rhombohedral SrZnO₂ [R3̄m, no. 166] / HSE / atomic volume 19.0 Å³/atom [measured: SrZnO2 (Pnma): volume = 13.90 Å³/atom (diffraction)]
tetragonal MgRh₃In₂ [P4/mmm, no. 123], (110) surface, 4.5 Å film / TM (remark: doubtful: it includes the strain energy of another functional's geometry) / E_surf 1.82 J/m^2
Hf4Fe [I4/m], (100) surface, 7.7 Å film / GGA-PBEsol / work function 3.57 eV
cubic Ti₁₂Zn₂AlGa [Fm3̄, no. 202] / GGA-PBEsol / formation enthalpy -0.22 eV atom⁻¹
tetragonal Sr₂CuO₂ClI [I4mm, no. 107] / SevenNet-l3i5 (machine-learned potential) / atomic volume 22.6 Å³/atom
trigonal Pt₂Al₃ [P3̄m1, no. 164], Zn_Al (11-fold site), 1 in 27 / BEEF-vdW (remark: doubtful) / ΔE_sub 0.72 eV
rhombohedral La₂Rh₃Al [R3̄m, no. 166], neutral V_La, 24-atom cell, from the pure elements / r²SCAN / defect formation energy 2.02 eV
WAlO4 [C2/m], Zr substituting for Al, 1 in 6 / GGA-PBEsol (remark: doubtful: the moment doesn't fit the electron count, so bands are partly filled on this k-mesh) / M_tot per cell 1.76 Bohr magnetons / maximum site-projected spin moment 0.454 Bohr magnetons
orthorhombic CoPTe [Pca2₁, no. 29], (100) surface, 5.8 Å film / GGA-PBEsol / CBM depth below vacuum 4.55 eV
Mg2Zn4S3Se3 [Cm], neutral Zn vacancy (site 4 of 4), 24-atom cell / r²SCAN (remark: doubtful: the moment doesn't fit the electron count, so bands are partly filled on this k-mesh) / M_tot per cell 1.229 Bohr magnetons / maximum site-projected spin moment 0.212 Bohr magnetons
tetragonal ZrNi₂Si₂ [I4/mmm, no. 139], (100) surface, 7.5 Å film / r2SCAN+rVV10 / DOS within ~0.2 eV of E_F 0.799 states/eV per atom
rhombohedral AgSnCl₃ [R3̄, no. 148], (0001) surface, 12.0 Å film / HSE / theoretical bandgap 4.02 eV